compound, space group, system, theory, theoretical band gap [eV], observed
ordered Hf₀.₅Zr₀.₅Se₂, P2/m, -, HSE06+D3(BJ), 0.64, -
Ga₃La, C2/m, -, DFT-HSE06, 0.00, -
LaCo2, P6/mmm, "(11-20) surface, 7.8 Å film", HISS, 0.00, -
Cd₆S₅Te, C2, "(100) face, 12.6 Å thick layer", DFT-r2SCAN, 1.69, -
Pb₂Ru, P4₂/mnm, -, WC, 0.00, -
HfPo, P6₃/mmc, "(10-10) face, 9.6 Å thick layer", DFT-HSE06, 0.00, -
Al₃InP₃Sb, R3m, "(11-20) face, 10.1 Å thick layer", DFT-PBEsol, 0.47, -
Bi₃Mg₄Li₄As, P-43m, -, evGW0@r2SCAN, 1.39, -
AlZn₂Au₂, -, "slab model of the (010) surface, film thickness ~14 Å, plane indexed on the ordered lattice, Pd replacing the outermost Au atoms", DFT-HSE06, 0.00, -
Cu₂MgBa, R-3m, "(11-20) face, 4.5 Å thick layer", HSE12s, 0.00, -
Zn₃Hg₂CdSe₆, Pmm2, -, DFT-HSE06, 1.15, -
In₅NP₃As, R3m, "(11-20) face, 4.1 Å thick layer", TM, 1.74, -
CuAgBaSb₂, P4/nmm, "(100) face, 9.4 Å thick layer", DFT-HSE06, 0.00, -
Y₂GeCl₂, R-3m, "two-dimensional crystal, layer count 2", HSE06+D3, 0.58, -
AlCr₂, P-3m1, "(10-10) face, 14.1 Å thick layer", HISS, 0.00, -
SrCu, -, "(11-20) film, about 8 Å thick", DFT-HSE06, 0.00, -
CaZn, R-3m, "(11-20) surface, 8.7 Å film", HSEsol, 0.00, -
Mg3Tl2Ga3, C2/m, -, WC, 0.00, -
CuInS₂ (copper indium sulfide), Pna2₁, "(010) face, 15.5 Å thick layer", HISS, 2.17, bulk CuInS2 (I-42d): band gap 1.5 eV (optical absorption and thermoreflectance)
Ti₅Te₄, I4/m, "(101) face, 6.9 Å thick layer", DFT-HSE06, 0.00, -
GaCu₂Hf₂, P4/mbm, "(100) face, 13.0 Å thick layer", DFT-PBEsol, 0.00, -
ZnAgPt₂Sc₄, R-3m, "(11-20) face, 9.3 Å thick layer", HISS, 0.00, -
Rb2NiCl5, I4mm, "(100) surface, 14.1 Å film", HISS, 2.04, -
Au₃Pt, -, "slab model of the (11-20) surface, thickness ≈ 7 Å, indexed as {110} in the underlying cubic cell, Ni substituted for the outermost Au", DFT-HSE06, 0.00, -